1. MnTe in P42/mnm: SevenNet-0 (machine-learned potential) (remark: not the ground state) lowest zone-center optical phonon frequency (negative if imaginary) 16.73 cm⁻¹
2. HfTi₅N₆ in P6̄m2: DFT-r2SCAN DOS within ~0.4 eV of EF 0.357 states/eV per atom
3. V₂W₃C₅ in Amm2: DFT-HSE06 (remark: doubtful: it includes the strain energy of another functional's geometry) formation energy -0.14 eV per atom
4. CeCuAl₃ in Fmm2: HISS net magnetization 0.21 Bohr magnetons per atom
5. Ba₂YAg₅S₆ in C2/m, +0.5% (010) biaxial strain: DFT-PBEsol atomic volume 22.2 Å3/atom
6. Ta₂PtPd in Cmmm, +1% (001) biaxial strain: DFT-PBEsol atomic volume 16.0 Å3/atom
7. Ba2Zn2SiSn in P-6m2: DFT (LDA) DOS within ~0.2 eV of EF 0.352 states/eV per atom
8. Hf₄IrAu in P4/mmm, [001] axis strained uniaxially by +1%: DFT-PBEsol (remark: without LO-TO splitting) maximum zone-center phonon frequency (no LO-TO splitting) 174 cm⁻¹
9. SrHfCu4Al2 in P-6m2: DFT-PBEsol DOS within ~0.2 eV of EF 0.484 states/eV per atom, shear modulus (VRH average) 43.16 GPa, Hill-averaged Young's modulus 109.3 GPa, stiffness matrix element C11 179.9 GPa, stiffness matrix element C12 62.45 GPa, stiffness matrix element C13 41.74 GPa
10. AgAlS₂ in P3m1, -1.5% (0001) biaxial strain: DFT-HSE06 theoretical band gap 2.75 eV [expt.: AgAlS2 (I-42d): band gap 3.19 eV (the energy of the direct band-edge exciton, at 300 K, by thermoreflectance spectroscopy, on a single crystal)]
11. Mg2ScCu3 in P4/mmm: DFT-HSE06 formation energy -0.15 eV per atom
12. Sc₃Pd₂Ga₃Si in P6̄2m, lattice parameters set to Sc₃Pd₂Al₃Si values: TM (remark: doubtful) DOS within ~0.2 eV of EF 0.354 states/eV per atom
13. Ti2Ru3IrAl2 in P4/mmm: PET-OMAD-S (machine-learned potential) formation energy -0.82 eV per atom
14. Ca₂TiO₄ in Pbam: vdW-DF-cx theoretical minimum direct energy gap 2.660 eV
15. PdTe₂Se₃ in Pm: PET-OMAD-S (machine-learned potential) shear modulus (VRH average) 19.67 GPa, Hill-averaged Young's modulus 50.41 GPa, maximum phonon frequency at Γ (simulation cell) 199.9 cm⁻¹, νH 0.282, vL (polycrystal) 3.062 km/s, speed of sound (shear waves, polycrystal) 1.689 km/s
16. CaMnSiCO₆ in R3: r²SCAN+rVV10 conduction-band effective mass 0.65 m0
17. RbTlIn₂Cl₄ in P2/m, +3.6% biaxial strain parallel to (010), zero out-of-plane strain: DFT (LDA) total energy per atom referenced to zero strain 12.95 meV per atom, mean in-plane stress σ∥ (positive = tensile) 1.740 GPa
18. CsSbSe₂ in R3m: DFT-r2SCAN theoretical minimum direct energy gap 1.257 eV
19. Mg₂Zn₃SSe₄ in R3m, -1.6% (101̄0) biaxial strain: DFT-HSE06 lowest zone-center optical phonon frequency (negative if imaginary) 35.96 cm⁻¹
20. RuNi₂Ag in R3̄m: DFT-PBEsol formation energy 0.22 eV per atom
21. Ti₃TaC₂ in R3̄m: DFT-HSE06 formation energy -0.74 eV per atom
22. β′-MoO₃ in P2₁/c, +1% (001) biaxial strain: CHGNet 0.3.0 (machine-learned potential) atomic volume 14.8 Å3/atom [expt.: unstrained MoO3 (P21/c): volume 13.18 Å³/atom (diffraction)]
23. ZrPdAg in I4mm: DFT-r2SCAN a-axis lattice constant 3.508 Å, c lattice constant 8.758 Å, crystal density 9.412 g/cm^3, average nearest-neighbour interatomic distance 2.830 Å
24. Ca₄Sn₆AlZn in P1: SOGGA (remark: doubtful: it includes the strain energy of another functional's geometry) mixing enthalpy with respect to Cm Ca₂Sn₃Al and Cm Ca₂Sn₃Zn 0.086 meV per atom